Sr2FeTaO6 (space group P4/mmm), +1% biaxial strain in the (001) plane by rev-vdW-DF2+U → largest on-site spin moment 4.295 μ_B
AlMn2WB4 (space group Pmmm) by DFT-r2SCAN → volume 9.3 A^3/atom
TiCo2CuAlGa (space group Pmm2), Pmm2 order with 0% unlike pairs by DFT-r2SCAN → formation energy from the elements -0.31 eV atom⁻¹
ordered Sn0.5625Si0.4375 (space group P3m1), ε_biax = +0.75% in the (0001) plane by DFT-r2SCAN → a 4.307 Å, c lattice constant 28.30 Å, volumetric mass density 4.620 g cm⁻³, mean nearest-neighbor separation 2.589 Å, minimum first-shell distance around Si 2.349 Å, longest Si bond length in the first coordination shell 2.636 Å
GaRh (space group P213), ε_biax = +2% in the (001) plane by DFT-r2SCAN → volume 14.3 A^3/atom [experimental value: unstrained GaRh (Pm-3m): volume 13.55 Å³/atom (diffraction)]
Ga6Sr4O12S (space group I-43m), ε_biax = +1.5% in the (001) plane by DFT-r2SCAN → calculated band gap 2.93 eV
ReSnS4 (space group C2/m), at a pressure of 2 GPa by DFT-HSE06 → calculated band gap 0.00 eV
SrTiSb2 (space group R-3m) by PET-OMAD-S (machine-learned potential) → formation energy from the elements -0.68 eV atom⁻¹
PtO2F (space group C2221) by DFT-PBEsol (remark: doubtful) → volumetric mass density 7.493 g cm⁻³, a 6.444 Å, b-axis length 6.625 Å, c lattice constant 5.110 Å
Ni5PdPtFe (space group P4/mmm) by PET-OMat-S (machine-learned potential) → volume 12.2 A^3/atom
TaLaBa2O6 (space group P21/c) by DFT-HSE06 → volume 16.1 A^3/atom
C9H5N (space group P-1) by HLE16 → calculated minimum direct band gap 3.148 eV
CoMn2Si (space group I4/mmm) by SevenNet-l3i5 (machine-learned potential) → volume 11.2 A^3/atom
MgTaPt6 (space group P4/mmm) by DFT-HSE06 → minimum optical phonon frequency ω_min at the Γ point (imaginary modes negative) 93.58 cm⁻¹
Cu6Fe2GeS8 (space group P-4m2) by MACE-MPA-0 (machine-learned potential) (remark: not the ground state) → volume 17.5 A^3/atom
Ni6Pd (space group C2/m) by EAM (force field) → incompressibility 167 GPa